DFT results

Task: estimate the optB88-vdW result for ZnMnO₂ (space group Pmc2₁, No. 26) (-1% (001) biaxial strain) (remark: doubtful).
Answer: DOS near EF (about ±0.2 eV) 0.054 states/eV per atom and spin polarization around the Fermi energy 74.13 %

Q: What does GGA-PBEsol give for a sheet of AgBiCl4?
A: The ionisation energy is 6.22 eV.

Q: What does r2SCAN0 give for MgSnGe2O4 (space group I4mm) (at 1.5 GPa)?
A: The calculated direct gap Eg,dir is 2.936 eV.

Q: What does r²SCAN give for NiPt₂Co₆Fe₅ (space group P4mm, No. 99)?
A: The total magnetic moment per atom is 1.92 μ_B/atom.

Task: estimate the MACE-MPA-0 (machine-learned potential) result for ordered In₀.₅Ga₀.₅P₀.₅As₀.₅ (space group R3m, No. 160) (ε_[112̄0] = -0.75%, uniaxial).
Answer: energy difference ΔE with respect to the unstrained lattice 0.342 meV per atom and σ_uniaxial (tensile > 0) -0.584 GPa

Q: What does LAK give for FeCrB₈ (space group P2/m, No. 10) (+2.4% (001) biaxial strain) (remark: doubtful: the average over energy may be far from the value at the Fermi level itself, and can even change the other way)?
A: The DOS near EF (about ±0.2 eV) is 0.094 states/eV per atom.

Task: estimate the r²SCAN result for AlScSi₂O₇ (space group C2, No. 5).
Answer: effective mass of electrons 2.16 m_0

Q: What does DFT-LDA give for a 2D form of HfSn₂Te₄Se₂ (in the Sn₂GeTe₄Se₂ lattice)?
A: The calculated energy gap is 0.00 eV.

Task: estimate the HSE06@PBE result for ordered Ge₁.₅Si₁.₅N₄ (space group Pm, No. 6) (-0.75% (001) biaxial strain).
Answer: calculated direct gap Eg,dir 5.033 eV

Task: estimate the PET-OMat-S (machine-learned potential) result for WHfN₂ (space group P6̄m2, No. 187).
Answer: mean atomic volume 11.0 Å³/atom

Task: estimate the rev-vdW-DF2 result for ordered WSe₀.₅Te₁.₅ (space group P3̄m1, No. 164).
Answer: mass per unit volume 9.494 g cm⁻³, average nearest-neighbor distance 2.677 angstrom, a-axis lattice constant 3.476 angstrom and unit cell dimension c 27.74 angstrom

Task: estimate the r²SCAN result for hcp Rh (space group P6₃/mmc, No. 194).
Answer: mean atomic volume 13.8 Å³/atom
As measured, Rh (Fm-3m) has a volume of 13.75 Å³/atom (diffraction).